DFT results

Compound & Space group & Case & Functional & Remark & Result & experiment \\
\hline
LiInO2 & I41/amd & +2.4% biaxial strain in the (001) plane & PBEsol & - & lattice constant a 4.443 Å; lattice constant c 8.967 Å; density 5.769 g/cm³; mean distance to the nearest neighbour 2.166 Å; shortest distance from Li to its first shell of neighbours 2.224 Å; longest distance from Li to its first shell of neighbours 2.337 Å & unstrained LiInO2 (tetragonal, α-LiFeO2 type, I41/amd): a = 4.316, c = 9.347 Å (X-ray diffraction) \\
Hf3S4Se2 & - & nanosheet, in-plane uniaxial ε = +1%, ⊥ shortest lattice translation & PBE & doubtful & mean electron mass 0.42 m_e & - \\
PbZnSe2 & P3m1, #156 & - & rSCAN & - & calculated band gap 0.95 eV & - \\
LaScO3 & P3m1 & - & MACE-MPA-0 (machine-learned potential) & - & volume 14.3 Å³/atom & LaScO3 (Pnma): volume = 13.31 Å³/atom (diffraction) \\
InGaAl2O6 & R3, #146 & -2.4% equibiaxial strain in (0001) & GW (G0W0@PBE) & - & calculated smallest direct gap 5.316 eV & - \\
RuRhPtNi & Pmmm & - & PBEsol & - & density 14.44 g/cm³; mean distance to the nearest neighbour 2.638 Å; lattice constant a 3.727 Å; lattice constant b 3.735 Å; lattice constant c 3.781 Å; mean distance from the Rh site to its 12 nearest neighbours 2.650 Å & - \\
ordered AlP0.75Sb0.25 & Cm, #8 & +3.6% shear, axes [010] and [001] & LAK & - & mean electron mass 0.36 m_e & - \\
SiC & Amm2 & +3% biaxial strain in the (001) plane, other dimensions held & PBEsol & - & lowest optical phonon at the zone centre (negative if imaginary) 191.5 cm⁻¹ & - \\
infinite-layer CaCuO2 & - & - & WC & - & volume 11.6 Å³/atom & - \\
MgSc2C2 & P-6m2, #187 & - & r2SCAN & - & lattice constant a 3.642 Å; lattice constant c 6.821 Å; density 2.930 g/cm³; mean distance to the nearest neighbour 2.196 Å & - \\
TiWO5 & Pm, #6 & pressurized to 5 GPa & PBEsol & - & hole mass (harmonic mean over directions) 1.859 m_e & - \\
AlB2-type ZrB2 & P6/mmm & -1.2% biaxial strain in the (0001) plane & rSCAN & - & volume 10.1 Å³/atom & unstrained ZrB2 (P6/mmm): volume = 10.18 Å³/atom (diffraction) \\
Bi3AlO6 & R3, #146 & - & SevenNet-l3i5 (machine-learned potential) & without LO-TO splitting & top optical phonon 579 cm-1 & - \\
W3GeSi5 & Fmm2, #42 & ε_[001] = -1%, uniaxial & WC & - & volume 13.7 Å³/atom & - \\
ordered Ta0.5Nb0.5N & Imm2, #44 & +2.4% equibiaxial strain in (001) & r²SCAN+rVV10 & - & density of states within about 0.2 eV of the Fermi level 0.038 states/eV per atom & - \\
Al2PAs & Pmn21 & on the lattice of Ga2PAs & HSEsol & - & calculated band gap 2.31 eV & - \\
carobbiite (KF) & - & - & PBE & - & calculated band gap 6.00 eV & band gap = 11.0 eV (rock-salt, approximate) \\
SnGe & P3m1 & - & GFN1-xTB (tight binding) & - & volume 28.6 Å³/atom & - \\
Mg3Bi & Pm-3m, #221 & fixed Mg3Sb cell & r2SCAN & - & mean distance to the nearest neighbour 3.162 Å; mean distance from the Bi site to its 12 nearest neighbours 3.162 Å & - \\
ordered Cd0.5Zn0.5S & P3m1, #156 & - & PBE & - & calculated smallest direct gap 1.421 eV & - \\
Co2Ni2Ag & R-3m, #166 & - & r2SCAN & - & density of states within about 0.2 eV of the Fermi level 1.000 states/eV per atom; spin polarisation near the Fermi level -73.55 %; largest spin moment on one atom 2.005 μB & - \\
HfSi2O6 & C222, #21 & -1.6% equibiaxial strain in (100) & PBE & - & longest distance from Hf to its first shell of neighbours 1.946 Å; strain normal to the (100) plane 1.603 % & - \\
LuTaO4 & P-4m2, #115 & - & AM05 & - & hole mass (harmonic mean over directions) 1.414 m_e & - \\
InGaP2 & P3m1 & +1.2% biaxial strain in the (0001) plane & r2SCAN & - & lowest optical phonon at the zone centre (negative if imaginary) 68.12 cm⁻¹ & - \\
SrBa2F6 & P-3m1 & - & r2SCAN & - & calculated band gap 7.30 eV & - \\
PbBr2 & P42/mnm, #136 & - & r2SCAN & doubtful & mean electron mass 0.50 m_e & - \\
Nb2WVO8 & C2/m, #12 & +1.6% equibiaxial strain in (100) & PBE & not the ground state & lattice constant a 9.526 Å; lattice constant b 5.949 Å; lattice constant c 4.918 Å; density 6.536 g/cm³; mean distance to the nearest neighbour 1.998 Å; shortest distance from O to its first shell of neighbours 1.967 Å & - \\
BaCaTi2O6 & Amm2, #38 & - & rigid-ion Morse (force field) & doubtful & volume 12.1 Å³/atom & - \\
Ru2PtNiGe4 & Pm, #6 & ε_[100] = +2%, uniaxial & PBEsol & - & longest distance from Pt to its first shell of neighbours 3.169 Å; mean transverse strain -0.866 % & - \\
Ge2SbGaTe5 & P3m1 & +1.6% biaxial strain in the (0001) plane, other dimensions held & PBE & - & density of states within about 0.2 eV of the Fermi level 0.258 states/eV per atom & - \\
beta-HgS & F-43m & - & r2SCAN & - & longitudinal speed of sound in a polycrystal 3.223 km/s; transverse speed of sound in a polycrystal 1.375 km/s; elastic Debye temperature 155.5 K & HgS (cinnabar, P3121): longitudinal speed of sound = 2.4 km/s, transverse speed of sound = 1.27 km/s; HgS (phase not stated): Debye temperature = 152 K (calorimetric, extrapolated to 0 K) \\
YSi2NbO8 & I-4m2, #119 & - & MACE-MPA-0+D3(BJ) (machine-learned potential) & - & shear modulus (Hill average) 78.85 GPa; Young's modulus (Hill average) 208.5 GPa; elastic constant C11 348.8 GPa; elastic constant C12 66.67 GPa; elastic constant C13 129.0 GPa; elastic constant C33 442.1 GPa & - \\